First-principles data

Calculations on SrSnHf2O6 in R3 with DFT-HSE06 yield a theoretical minimum direct band gap of 4.247 eV and a hole effective mass mh* harmonically averaged over directions of 1.028 m0.

Calculations on RbPbBi in P63mc (+2% biaxial strain in the (11-20) plane) with DFT-HSE06 yield a theoretical minimum direct band gap of 0.531 eV, an E(ε) − E(0) of 3.187 meV per atom and an average in-plane normal stress (+ tensile, − compressive) of 0.611 GPa.

With DFT-HSE06, we obtain for MgZn7Se8 in I-42m a theoretical minimum direct band gap of 2.553 eV.

With DFT-r2SCAN, we obtain for CdHg2MgSe4 in Pmm2 a theoretical minimum direct band gap of 0.575 eV.

Calculations on t-HfO2 with DFT-HSE06 yield a theoretical minimum direct band gap of 6.451 eV. Experiment gives HfO2 (phase not stated) a smallest direct gap of 5.9 eV.

Calculations on Ga2S3 in I4_1md with PBE0 yield a theoretical minimum direct band gap of 4.404 eV. Experiment gives Ga2S3 (α, monoclinic, Cc) an optical gap of 3.44 eV.

With HLE16, we obtain for Ge4H8N2S2 in C2/c a theoretical minimum direct band gap of 3.551 eV.

Calculations on Au6CsFrSe4 in C2/m (under biaxial strain of +2.4% in the (010) plane) with DFT-r2SCAN (remark: doubtful: it relaxed to a cell whose proportions differ from the given one's by over 8%) yield a theoretical minimum direct band gap of 2.246 eV.

Calculations on As2In3NaSe2 in P-4m2 (at the lattice parameters of CuIn3As2Se2) with DFT-HSE06 yield a theoretical minimum direct band gap of 1.532 eV.

Calculations on AuKPSe3 in C2/m with ωB97X yield a theoretical minimum direct band gap of 6.556 eV. In the lab, AuKPSe3 (C2/m) shows a band gap of 1.93 eV (powder, 295 K, diffuse reflectance absorption edge).

With rVV10, we obtain for C12H4P2Se2 in P-1 (P = 6 GPa) (remark: doubtful: the cell isn't fully relaxed) a theoretical minimum direct band gap of 0.089 eV.

Calculations on Ca2MgO6S in Fm-3m with HSE06@PBE yield a theoretical minimum direct band gap of 4.916 eV.

Calculations on CGe2Si11 in Imm2 with DFT-HSE06 yield a theoretical minimum direct band gap of 0.417 eV.

Calculations on GaSSeTl in P3m1 (uniaxial strain ε = +0.75% along [1-100]) with HSE06+D3 yield a theoretical minimum direct band gap of 0.891 eV, an E(ε) − E(0) of 0.286 meV per atom and a uniaxial normal stress (compression negative) of 0.503 GPa.

Calculations on ordered Ge0.5Si3.5C in Cm (at the lattice parameters of SnSi7C2) with GFN1-xTB (tight binding) (remark: doubtful: the gap is so narrow that the bands may be crossed or inverted) yield a theoretical minimum direct band gap of 0.226 eV.

Calculations on Ag2GeHgS4 in Pmn2_1 (at the lattice parameters of Ag2HgGeSe4) with HSE12s yield a theoretical minimum direct band gap of 1.292 eV and a 50th-percentile optical transition energy of 5.537 eV.

Calculations on coesite (O2Si) with evGW@r2SCAN yield a theoretical minimum direct band gap of 9.839 eV. In the lab, O2Si (P42/mnm) shows an optical gap of 8.75 eV (single crystal, 290 K, optical absorption threshold).

With GW (G₀W₀@r2SCAN), we obtain for AlGa4InN6 in Cmmm (uniaxial strain ε = +1.6% along [001]) a theoretical minimum direct band gap of 2.658 eV.

With DFT-r2SCAN, we obtain for Ga2MgSe4 in R3m (remark: doubtful: the gap is so narrow that the bands may be crossed or inverted) a theoretical minimum direct band gap of 0.201 eV. As measured, Ga2MgSe4 (defect chalcopyrite-like, tetragonal, I-4) has a band gap of 2.96 eV (powder, 300 K, UV-Vis-NIR diffuse reflectance).

With DFT-HSE06, we obtain for Sr8SnPbO12 in R-3 (-1% uniaxial strain along [11-20]) a theoretical minimum direct band gap of 3.939 eV and a 50th-percentile optical transition energy of 9.971 eV.

Calculations on In7Te10 in R32 (P = 1.5 GPa) with evGW0@PBEsol yield a theoretical minimum direct band gap of 1.765 eV.

Calculations on wurtzite SeZn with evGW0@r2SCAN yield a theoretical minimum direct band gap of 2.744 eV. Experimentally, SeZn (P63mc) has a band gap of 2.8 eV (wurtzite).

With GW (G₀W₀@r2SCAN), we obtain for Ga2Se3 in P61 (on the lattice of Ga2S3) a theoretical minimum direct band gap of 2.323 eV. When unstrained Ga2Se3 (α, sphalerite, F-43m) is measured, the smallest direct gap is 2.1 eV.

Calculations on CdHg2MgS4 in Pmm2 (at the lattice parameters of MgCdHg2Se4) with DFT-PBEsol yield a theoretical minimum direct band gap of 0.369 eV.

Calculations on 8H-CSi (applied [11-20]–[1-100] shear of +1.8%) with GW (G₀W₀@HSE06) yield a theoretical minimum direct band gap of 3.985 eV and a 50th-percentile optical transition energy of 8.809 eV. Measurements on unstrained CSi (3C, F-43m) find a smallest direct gap of 6.0 eV (298 K).

Calculations on Bi5S4SbTe5 in P3m1 with r2SCAN0 yield a theoretical minimum direct band gap of 1.367 eV.

Calculations on C6H5NO2 in P-1 (at 1 GPa) with HSE06+D3 (remark: doubtful: two programs disagree under rVV10) yield a theoretical minimum direct band gap of 4.396 eV.

With HSE06+D3(BJ), we obtain for BrCdI in P6_3mc (P = 4 GPa) a theoretical minimum direct band gap of 3.160 eV.

With DFT-r2SCAN, we obtain for Li2NbS4V in P-6m2 a theoretical minimum direct band gap of 0.577 eV.

With DFT-r2SCAN, we obtain for GeO4Zr in I4_1/amd a theoretical minimum direct band gap of 5.121 eV.

With DFT-HSE06, we obtain for CdF6MgRb2 in Fm-3m (under biaxial strain of -1% in the (001) plane) a theoretical minimum direct band gap of 7.300 eV, an E(ε) − E(0) of 1.590 meV per atom and an average in-plane normal stress (+ tensile, − compressive) of -1.398 GPa.

Calculations on LiNbO3-type GeO3Zn in R3c (P = 4.5 GPa) with TPSSh yield a theoretical minimum direct band gap of 3.179 eV.